First-principles data

[SevenNet-l3i5 (machine-learned potential)] tetragonal Co1 Cu8 Ir1 Ni2 (space group I4/mmm): Voigt–Reuss–Hill shear modulus = 54.25 GPa, modulus of elasticity (Hill average) = 146.7 GPa, maximum zone-centre phonon frequency ω_max of the modelled cell = 281.3 cm^-1, alloy formation enthalpy from the P4/mmm parent compounds IrNiCu4 and CoNiCu4 = -0.468 meV/atom, Poisson's ratio (Hill) = 0.352, longitudinal wave velocity of the polycrystalline aggregate = 4.806 km/s
[PET-OMAD-S (machine-learned potential)] monoclinic Al1 In1 Se2 (space group C2/c): Voigt–Reuss–Hill shear modulus = 11.56 GPa, modulus of elasticity (Hill average) = 29.67 GPa, Poisson's ratio (Hill) = 0.284, longitudinal wave velocity of the polycrystalline aggregate = 2.776 km/s, S-wave velocity of the polycrystalline material = 1.526 km/s, Debye temperature from elastic wave velocities = 173.0 K
[PET-MAD-S 1.6 (machine-learned potential)] rhombohedral Al7 As3 P3 Sb1 (space group R3m): Voigt–Reuss–Hill shear modulus = 39.54 GPa, modulus of elasticity (Hill average) = 99.66 GPa, C11 = 127.1 GPa, C12 = 43.13 GPa, C13 = 35.11 GPa, C33 = 142.8 GPa
[PET-MAD-S 1.6+D3(BJ) (machine-learned potential)] orthorhombic La2 S1 Se2 (space group Immm): Voigt–Reuss–Hill shear modulus = 17.20 GPa, modulus of elasticity (Hill average) = 45.17 GPa, Poisson's ratio (Hill) = 0.313, longitudinal wave velocity of the polycrystalline aggregate = 3.657 km/s, S-wave velocity of the polycrystalline material = 1.908 km/s, Debye temperature from elastic wave velocities = 198.4 K
[PBEsol] tetragonal K1 Li1 O1 (space group I4/mmm): Voigt–Reuss–Hill shear modulus = 9.97 GPa, modulus of elasticity (Hill average) = 26.90 GPa, C11 = 44.21 GPa, C12 = 26.07 GPa, C13 = 17.86 GPa
[PBEsol] rutile tin dioxide: Voigt–Reuss–Hill shear modulus = 87.33 GPa, modulus of elasticity (Hill average) = 227.2 GPa, maximum zone-centre phonon frequency ω_max of the modelled cell = 733.1 cm^-1, Poisson's ratio (Hill) = 0.301, longitudinal wave velocity of the polycrystalline aggregate = 6.702 km/s, S-wave velocity of the polycrystalline material = 3.576 km/s; vs measured: shear modulus = 101.7 GPa, Young's modulus = 263 GPa (298 K), Poisson's ratio = 0.29 (298 K), longitudinal speed of sound = 7.14 km/s (rutile, polycrystal), transverse speed of sound = 3.809 km/s (single crystal, Voigt-Reuss-Hill average of ultrasonic elastic constants)
[PET-OMAD-S (machine-learned potential)] orthorhombic Al2 As6 Ga1 In3 (space group Pmm2): Voigt–Reuss–Hill shear modulus = 28.69 GPa, modulus of elasticity (Hill average) = 74.15 GPa, Poisson's ratio (Hill) = 0.292, Vickers hardness HV from an empirical formula = 4.332 GPa, longitudinal wave velocity of the polycrystalline aggregate = 4.422 km/s, S-wave velocity of the polycrystalline material = 2.396 km/s
[BEEF-vdW] tetragonal As2 Cd1 K2 Mg1 (space group P-4m2): Voigt–Reuss–Hill shear modulus = 16.90 GPa, modulus of elasticity (Hill average) = 41.82 GPa, C11 = 61.06 GPa, C12 = 10.22 GPa, C13 = 14.60 GPa
[MACE-MPA-0 (machine-learned potential)] Ba3SnS4O (space group R3m): Voigt–Reuss–Hill shear modulus = 11.37 GPa, modulus of elasticity (Hill average) = 31.24 GPa, C11 = 69.27 GPa, C12 = 51.43 GPa, C13 = 27.28 GPa, C33 = 43.90 GPa
[PET-OMAD-S (machine-learned potential)] hexagonal As1 Cs4 P1 Rb2 (space group P-6m2): Voigt–Reuss–Hill shear modulus = 5.17 GPa, modulus of elasticity (Hill average) = 13.41 GPa, C11 = 18.16 GPa, C12 = 10.35 GPa, C13 = 4.45 GPa, C33 = 23.88 GPa
[PET-OMat-S (machine-learned potential)] monoclinic Ga4 Nb3 Pd4 Zr1 (space group Cm): Voigt–Reuss–Hill shear modulus = 54.19 GPa, modulus of elasticity (Hill average) = 145.0 GPa, maximum zone-centre phonon frequency ω_max of the modelled cell = 244.2 cm^-1, alloy formation enthalpy from the I4mm parent compounds NbPdGa and ZrPdGa = 1.647 meV/atom, Poisson's ratio (Hill) = 0.338, longitudinal wave velocity of the polycrystalline aggregate = 4.923 km/s
[PET-OMAD-S (machine-learned potential)] fcc lanthanum (space group Fm-3m): Voigt–Reuss–Hill shear modulus = 1.61 GPa, modulus of elasticity (Hill average) = 4.74 GPa, C11 = 30.50 GPa, C12 = 26.46 GPa, C44 = 1.39 GPa, Poisson's ratio (Hill) = 0.472; vs measured: C11 = 34.5 GPa (fcc, single crystal, 298 K, metastable fcc phase), C12 = 20.4 GPa (fcc, single crystal, 298 K, metastable fcc phase), C44 = 18 GPa (fcc), Poisson's ratio = 0.28 (fcc, polycrystal, derived from measured elastic moduli); La (P63/mmc): Young's modulus = 39 GPa (polycrystal, 298 K, as-cast ingot with voids and Si impurity, tensile test); La (α, hexagonal, P63/mmc): shear modulus = 15 GPa
[SevenNet-0 (machine-learned potential)] monoclinic Ca1 Se4 Sr1 (space group P2/c): Voigt–Reuss–Hill shear modulus = 7.78 GPa, modulus of elasticity (Hill average) = 21.66 GPa, Poisson's ratio (Hill) = 0.392, longitudinal wave velocity of the polycrystalline aggregate = 3.223 km/s, S-wave velocity of the polycrystalline material = 1.357 km/s, Debye temperature from elastic wave velocities = 148.6 K
[SevenNet-0 (machine-learned potential)] Pd5Ag2Cu (space group I4/mmm): Voigt–Reuss–Hill shear modulus = 30.17 GPa, modulus of elasticity (Hill average) = 84.12 GPa, C11 = 174.7 GPa, C12 = 90.14 GPa, C13 = 128.4 GPa, C33 = 155.7 GPa
[PET-OMat-S (machine-learned potential)] tetragonal Al1 Sb1 Ti1 (space group P4/nmm): Voigt–Reuss–Hill shear modulus = 40.18 GPa, modulus of elasticity (Hill average) = 104.5 GPa, C11 = 117.8 GPa, C12 = 81.51 GPa, C13 = 68.21 GPa, C33 = 117.0 GPa
[PET-OMat-S (machine-learned potential)] hexagonal Co1 Ge1 Ti1 (space group P63/mmc): Voigt–Reuss–Hill shear modulus = 52.42 GPa, modulus of elasticity (Hill average) = 141.6 GPa, C11 = 279.5 GPa, C12 = 142.6 GPa, C13 = 117.2 GPa, C33 = 170.6 GPa
[PET-OMAD-S (machine-learned potential)] triclinic Ge1 Mg4 P8 Sn3 (space group P1): Voigt–Reuss–Hill shear modulus = 25.25 GPa, modulus of elasticity (Hill average) = 66.29 GPa, Poisson's ratio (Hill) = 0.313, longitudinal wave velocity of the polycrystalline aggregate = 5.276 km/s, S-wave velocity of the polycrystalline material = 2.754 km/s, Debye temperature from elastic wave velocities = 317.5 K
[PET-OMAD-S (machine-learned potential)] tetragonal copper cadmium germanium selenide: Voigt–Reuss–Hill shear modulus = 22.41 GPa, modulus of elasticity (Hill average) = 60.09 GPa, C11 = 82.89 GPa, C12 = 55.41 GPa, C13 = 53.85 GPa, C33 = 75.45 GPa
[PET-MAD-S 1.6 (machine-learned potential)] orthorhombic Al2 Ga1 La1 N4 (space group Pmm2): Voigt–Reuss–Hill shear modulus = 63.82 GPa, modulus of elasticity (Hill average) = 169.0 GPa, Poisson's ratio (Hill) = 0.324, longitudinal wave velocity of the polycrystalline aggregate = 6.885 km/s, S-wave velocity of the polycrystalline material = 3.514 km/s, Debye temperature from elastic wave velocities = 501.1 K
[PET-OMAD-S+D3(BJ) (machine-learned potential)] Ca4P2ClBr (space group P2/m): Voigt–Reuss–Hill shear modulus = 26.90 GPa, modulus of elasticity (Hill average) = 66.26 GPa, Poisson's ratio (Hill) = 0.232, longitudinal wave velocity of the polycrystalline aggregate = 5.141 km/s, S-wave velocity of the polycrystalline material = 3.038 km/s, Debye temperature from elastic wave velocities = 347.2 K
[PBEsol] orthorhombic Hf1 Pd1 Si1 (space group Pnma): Voigt–Reuss–Hill shear modulus = 102.0 GPa, modulus of elasticity (Hill average) = 258.8 GPa, Poisson's ratio (Hill) = 0.268, longitudinal wave velocity of the polycrystalline aggregate = 5.408 km/s, S-wave velocity of the polycrystalline material = 3.044 km/s, Debye temperature from elastic wave velocities = 402.4 K
[SevenNet-0 (machine-learned potential)] tetragonal Bi1 Ca2 Cs2 Sb1 (space group P4mm) (remark: doubtful: it relaxed to a cell whose proportions differ from the given one's by over 8%): Voigt–Reuss–Hill shear modulus = 8.95 GPa, modulus of elasticity (Hill average) = 23.30 GPa, C11 = 29.35 GPa, C12 = 17.37 GPa, C13 = 13.81 GPa, C33 = 27.88 GPa
[PET-OMat-S (machine-learned potential)] rhombohedral Ca1 Mn1 O6 Si2 (space group R-3): Voigt–Reuss–Hill shear modulus = 33.14 GPa, modulus of elasticity (Hill average) = 87.37 GPa, C11 = 166.3 GPa, C12 = 71.63 GPa, C13 = 49.89 GPa, C33 = 89.69 GPa
[PET-OMat-S (machine-learned potential)] tetragonal Ge3 Pd8 Si1 (space group I4mm): Voigt–Reuss–Hill shear modulus = 30.82 GPa, modulus of elasticity (Hill average) = 86.46 GPa, maximum zone-centre phonon frequency ω_max of the modelled cell = 366.9 cm^-1, alloy formation enthalpy from the P4/nmm parent compounds Pd2Si and Pd2Ge = 2.096 meV/atom, Poisson's ratio (Hill) = 0.403, longitudinal wave velocity of the polycrystalline aggregate = 4.412 km/s